Simulation summary

According to DFT-r2SCAN, Al8P7As (space group P3m1) has a V/N of 20.8 Å³/atom. At the DFT (LDA) level, LiYAuAl (space group F-43m) shows a reciprocal of the direction-averaged inverse hole effective mass of 0.355 mₑ, a Voigt–Reuss–Hill shear modulus of 48.22 GPa, a Young's modulus (Voigt–Reuss–Hill average) of 123.9 GPa, an elastic stiffness constant C11 of 142.9 GPa and an elastic stiffness constant C12 of 72.15 GPa. According to DFT-PBEsol, LaLuCu₂O₂Se₂ (space group P4mm) (-2.4% axial strain along [100] at fixed cross-section) (remark: without LO-TO splitting) has an ω_max(Γ) of 510 cm-1. At the HISS level, Cs₂KRbSeS (space group I2₁2₁2₁) shows a Voigt–Reuss–Hill shear modulus of 5.67 GPa, a Young's modulus (Voigt–Reuss–Hill average) of 15.19 GPa, a frequency of the highest optical mode at Γ in the computed cell of 159.2 cm-1, a Cs₂KRbS₂–Cs₂KRbSe₂ mixing energy (P4̄m2 endmembers as reference) of 2.288 meV atom⁻¹, a VRH Poisson's ratio of 0.341 and a polycrystalline longitudinal elastic wave velocity vl of 2.699 km s⁻¹. According to optB88-vdW, La₄PAsSb₂ (space group P2/m) (uniaxial [001] strain of +1%) has a density of states within about 0.2 eV of the Fermi energy of 0.117 states/eV per atom. According to DFT-HSE06, stannite Cu2ZnSiTe4 (space group I-42m) has a softest optical mode frequency at q = 0 (negative if unstable) of 55.73 cm-1. According to MN12-L, LaOBr (space group P4/nmm) has a calculated Eg (direct) of 4.590 eV. When it is measured, the band gap is 5.35 eV (powder, diffuse reflectance). At the DFT-HSE06 level, zinc-blende ZnSe (space group F-43m) (+3% uniaxial strain along [001]) shows a calculated band gap of 2.33 eV. Experimentally, unstrained ZnSe (zincblende, F-43m) has a band gap of 2.67 eV. At the DFT-PBEsol level, W₂SiP (space group P4mm) shows a ρ × λ (directional average) of 13.17 10⁻¹⁶ Ω m², a basal-plane ρλ of 13.56 10⁻¹⁶ Ω m², a ρλ along the c-axis of 12.45 10⁻¹⁶ Ω m², a VRH Poisson's ratio of 0.222, a polycrystalline longitudinal elastic wave velocity vl of 6.145 km s⁻¹ and a transverse acoustic velocity vT in polycrystalline form of 3.675 km s⁻¹. According to DFT-HSE06, W₂Pt₃ (space group I4/mmm) has a V/N of 15.2 Å³/atom. According to PBEsol0, rock-salt GeSe (space group Fm3̄m) (remark: doubtful: the k-points may have missed a band edge, or a crossing of bands) has a calculated Eg (direct) of 0.776 eV. Measurements on GeSe (orthorhombic layered, Pnma) find a smallest direct gap of 1.21 eV (300 K, photoreflectance). According to DFT-r2SCAN, MgZnO₂ (space group P3m1) (+2% (0001) biaxial strain) has a total energy per atom referenced to zero strain of 5.613 meV atom⁻¹ and a mean in-plane normal stress in the tension-positive convention of 3.656 GPa. At the PET-OMAD-S (machine-learned potential) level, Na₂CuSiS₂Se₂ (space group Fmm2) shows a V/N of 23.2 Å³/atom. At the PET-OMat-S (machine-learned potential) level, MgZnSe₂ (space group R3m) shows a V/N of 25.3 Å³/atom. At the DFT-PBEsol level, CsRbS (space group P6₃/mmc) shows an average electron effective mass of 0.27 mₑ. At the HISS+SOC level, W₂SiGe₃ (space group Amm2) shows a V/N of 14.3 Å³/atom. According to rVV10, HBiS₂ (space group C2/m) has a V/N of 23.9 Å³/atom. According to DFT-HSE06, Ti₃Fe₂Ga (space group P4/mmm) has a density of states within about 0.2 eV of the Fermi energy of 0.299 states/eV per atom, a Voigt–Reuss–Hill shear modulus of 100.2 GPa, a Young's modulus (Voigt–Reuss–Hill average) of 252.4 GPa, an elastic stiffness constant C11 of 325.8 GPa, an elastic stiffness constant C12 of 80.08 GPa and an elastic stiffness constant C13 of 137.5 GPa. According to DFT-r2SCAN, Al3GaO6 (space group Pc) has a V/N of 8.6 Å³/atom. At the DFT-PBEsol level, Cs₂BaMnBr₆ (space group P3̄m1) (keeping the Cs₂SrMnBr₆ lattice) (remark: without LO-TO splitting) shows an ω_max(Γ) of 192 cm-1. At the DFT-r2SCAN level, Ti2Zr4B3C (space group C2) (on the lattice of Hf2Zr4B3C) shows a softest optical mode frequency at q = 0 (negative if unstable) of 139.4 cm-1. According to DFT-PBEsol, Pb₂CGe (space group P6₃mc) has a ΔHf of 1.05 eV/atom. At the PET-MAD-S 1.6 (machine-learned potential) level, Cd₂GeTe₄ (space group I4̄) shows a bulk elastic modulus of 28 GPa. According to PBEsol+DMFT, NbAgCo₄ (space group F4̄3m) has a maximum dynamically screened moment of a d shell in the paramagnetic state of 0.441 Bohr magnetons, a largest instantaneous d-shell magnetic moment of 1.759 Bohr magnetons and a m*/m_band of 1.737.